{"formula": "Sr7Mn4O15", "sg": "I4/mmm", "xc": "r²SCAN+U", "atomic volume [Å³/atom]": 12.5}
{"formula": "trigonal BaSi2", "sg": "P-3m1", "xc": "optB86b-vdW", "atomic volume [Å³/atom]": 25.1, "expt.": "volume = 25.20 Å³/atom (diffraction)"}
{"formula": "cubic V5Mn7Fe4", "sg": "P-43m", "xc": "r²SCAN", "atomic volume [Å³/atom]": 13.4}
{"formula": "monoclinic Zr3TaO3NS4", "sg": "P21", "xc": "r²SCAN", "atomic volume [Å³/atom]": 15.3}